r²SCAN run on Ti₂NbVO₈ (Pmmm, orthorhombic) finished: density of states within about 0.4 eV of the Fermi level = 0.310 states/eV per atom, spin polarisation near the Fermi level = 65.58 %, largest spin moment on one atom = 1.483 μB
AM05 run on WC-type niobium mononitride (P-6m2, hexagonal) finished: volume = 10.7 Å³ per atom [observed: volume = 10.44 Å³/atom (diffraction)]
PET-OMat-S (machine-learned potential) run on TiVSi2 (Pmmm), +2.4% shear strain between [100] and [010] finished: energy relative to the unstrained cell = 4.097 meV/atom, shear stress = 4.020 GPa
PET-OMAD-S (machine-learned potential) run on ordered Mg₀.₅Zn₀.₅O (P4/mmm, tetragonal), +0.75% biaxial strain in the (001) plane finished: energy relative to the unstrained cell = 0.865 meV/atom, mean in-plane stress, positive in tension = 1.972 GPa